Q: What does DFT-r2SCAN give for argyrodite Li₆O(PO₄)Cl?
A: The Tr(ε∞)/3 is 2.59.

Task: estimate the DFT-r2SCAN result for Cd2OS (Cmc21).
Answer: Tr(ε∞)/3 6.38

Task: estimate the DFT-r2SCAN result for orthorhombic SrAg₂TiS₄ (I222, no. 23).
Answer: Tr(ε∞)/3 8.17

Task: estimate the r2SCAN+rVV10 and r2SCAN result for tetragonal Ag₂MgSnSe₄ (I4̄2m, no. 121).
Answer: Tr(ε∞)/3 7.60

Task: estimate the r2SCAN+rVV10 and r2SCAN result for HgCdS2 (P3m1).
Answer: Tr(ε∞)/3 7.25

Task: estimate the DFT-r2SCAN result for NiSi64 (P-43m).
Answer: Tr(ε∞)/3 12.47

In the lab, HC(NH2)2SnI3 (Amm2) shows an electronic permittivity of 8 (film, doped, Drude-Lorentz fit of mid-infrared reflectance near 1710 cm-1).
Q: What does DFT-r2SCAN give for α-HC(NH2)2SnI3 (Amm2)?
A: The Tr(ε∞)/3 is 6.44.

Task: estimate the r2SCAN+rVV10 and r2SCAN result for rhombohedral ordered Ga₀.₈Al₀.₂Sb (R3m, no. 160).
Answer: Tr(ε∞)/3 14.01

Task: estimate the DFT-r2SCAN result for trigonal InGeS₃ (P3̄1m, no. 162).
Answer: Tr(ε∞)/3 6.60, average static dielectric constant 11.8, average polar optical phonon energy ħω_po 31 meV and ⟨ħω_ph⟩ 26 meV

Task: estimate the r2SCAN+rVV10 and r2SCAN result for rhombohedral CdInAsS (R3m, no. 160).
Answer: Tr(ε∞)/3 8.55

Q: What does DFT-r2SCAN give for tetragonal NiSi₃P₄ (I4̄2m, no. 121)?
A: The Tr(ε∞)/3 is 16.02.

When MgTe (P63mc) is measured, the static permittivity is 6.1 (β, wurtzite).
Q: What does DFT-r2SCAN give for wurtzite magnesium telluride (P6₃mc, no. 186)?
A: The Tr(ε∞)/3 is 5.00, the average static dielectric constant is 7.2, the average polar optical phonon energy ħω_po is 36 meV and the ⟨ħω_ph⟩ is 20 meV.

Task: estimate the DFT-r2SCAN result for monoclinic titanium niobium oxide (Cm, no. 8).
Answer: Tr(ε∞)/3 5.30

Task: estimate the r2SCAN+rVV10 and r2SCAN result for triclinic GeTeSe (P1, no. 1).
Answer: Tr(ε∞)/3 13.03

Task: estimate the DFT-r2SCAN result for tetragonal lanthanum gallate (I4/mcm, no. 140).
Answer: Tr(ε∞)/3 4.67

Q: What does r2SCAN+rVV10 and r2SCAN give for tetragonal LaBiOS₂?
A: The Tr(ε∞)/3 is 11.58.